Simulation summary

Formula & Symmetry & Method & ΔH$_f$ [eV/atom] & experiment \\
\hline
cesium europium scandium fluoride (CsEuScF7) & Cmcm & r2SCAN+rVV10 & -3.96 & - \\
cubic LaPO$_4$ (lanthanum orthophosphate) & P2$_1$3 & r²SCAN & -3.22 & LaPO4 (P21/c): formation enthalpy -1994 kJ/mol (powder, 298 K, oxide melt solution calorimetry) \\
trigonal Fe$_2$Pd$_3$CuAl$_6$ & P-3m1 & GGA-PBEsol & -0.58 & - \\
rhombohedral AlCr$_7$O$_{12}$ & R-3 & r2SCAN+U & -2.50 & - \\
orthorhombic AuHfTiO$_5$ & Cmmm & r2SCAN+U & -2.68 & - \\
tetragonal CaC$_2$ (calcium acetylide) & I4/mmm & r²SCAN & -0.14 & formation enthalpy -59.8 kJ/mol (C11, 298 K) \\
KLiMg2Si4O10F2 & C2/m & r2SCAN+rVV10 & -3.16 & - \\
monoclinic MnInO(AsO$_4$) & C2/c & r2SCAN+U+rVV10 & -1.78 & - \\